{"formula": "CoB", "sg": "I41/amd", "case": "+1% biaxial strain in the (001) plane, other dimensions held", "xc": "HSE06", "density of electronic states g(E) within roughly 0.2 eV on either side of the Fermi level [states/eV per atom]": 0.262, "E_strained − E_unstrained [meV/atom]": 3.404, "mean in-plane stress σ∥ (positive = tensile) [GPa]": 7.096}
{"formula": "tetragonal Nd2NiO4", "sg": "I4/mmm, tetragonal", "lab value": "Nd2NiO4 (low-temperature tetragonal (LTT) Ruddlesden-Popper, P42/ncm): ordered moment = 3.2 μB (powder, for Nd, 1.5 K, earlier experiment)", "xc": "r2SCAN", "density of electronic states g(E) within roughly 0.2 eV on either side of the Fermi level [states/eV per atom]": 1.352, "spin polarization near EF [%]": 76.16, "largest on-site spin moment [μ_B]": 2.574}
{"formula": "triclinic Al6HfSc2Zr3", "sg": "P1, triclinic", "xc": "PBEsol", "remark": "doubtful: it relaxed to a cell whose proportions differ from the given one's by over 8%", "average volume per atom [Å^3/atom]": 18.7}
{"formula": "monoclinic Cd3Mg2SeTe4", "sg": "Cm, monoclinic", "xc": "r2SCAN", "calculated Eg^dir [eV]": 1.672}
{"formula": "orthorhombic Al3In3N3P2Sb", "sg": "Pmm2, orthorhombic", "case": "(100) plane strained biaxially by +1%, remaining dimensions unchanged", "xc": "AM05", "density of electronic states g(E) within roughly 0.4 eV on either side of the Fermi level [states/eV per atom]": 0.253}
{"formula": "orthorhombic Co6FePt", "sg": "Cmmm, orthorhombic", "xc": "PBEsol+DMFT", "maximum PM-phase persistent d-shell moment [μ_B]": 2.189, "largest instantaneous d-electron local moment [μ_B]": 2.585}
{"formula": "HfNi4S4", "sg": "I-42m", "xc": "SevenNet-l3i5 (machine-learned potential)", "Hill shear modulus [GPa]": 15.68, "E_Hill [GPa]": 44.58, "elastic constant C11 [GPa]": 118.5, "elastic constant C12 [GPa]": 65.94, "elastic constant C13 [GPa]": 90.37, "elastic constant C33 [GPa]": 144.6}
{"formula": "Ta4NbGa3", "sg": "I4/mmm", "xc": "r2SCAN", "remark": "doubtful: two programs disagree under PBEsol", "k at 589 nm": 3.270}